Simulation summary

fcc nickel; TPSS; cell volume per atom 10 Å^3/atom [observed: volume 10.94 Å³/atom (293 K, diffraction)]
monoclinic Sn$_{4}$Pb$_{2}$Se$_{3}$Te$_{3}$ in P2/m, under 4 GPa pressure; r2SCAN; a-axis lattice constant 7.481 Å; b 4.317 Å; c 10.61 Å; density 7.310 g/cm^3; average nearest-neighbor distance 3.042 Å; Pb-site bond length averaged over the 6 nearest neighbours 3.104 Å
PtPdS$_{4}$, isolated sheet, in-plane ε$_{xx}$ = ε$_{yy}$ = -1.5%; PBEsol (remark: doubtful); direction-averaged hole mass m$_{h}$ (harmonic mean) 2.377 m0
trigonal ZrSnS$_{3}$Se in P3m1; r2SCAN+D3(BJ); direction-averaged hole mass m$_{h}$ (harmonic mean) 0.342 m0